DFT results

the RPA on formation and cohesion (on PBEsol's orbitals) predicts that Ca3Ga2Ge2 in Immm has a formation energy by the RPA of -0.61 eV per atom and a cohesive energy by the RPA of 3.07 eV per atom.
the RPA on formation and cohesion (on PBEsol's orbitals) predicts that Sr3MgNb2O9 in P-3m1 has a formation energy by the RPA of -3.13 eV per atom.
the RPA on formation and cohesion (on PBEsol's orbitals) predicts that RuTe2 in Pa-3 has a formation energy by the RPA of -0.41 eV per atom and a cohesive energy by the RPA of 4.01 eV per atom. As measured, RuTe2 (Pa-3) has a formation enthalpy of -121.1 kJ/mol, or -0.4184 eV/atom (powder, 298.15 K, Knudsen effusion mass spectrometry at 860-1030 K).
the RPA on formation and cohesion (on PBEsol's orbitals) predicts that Cd2PtY in Cmcm, no. 63 has a formation energy by the RPA of -0.68 eV per atom.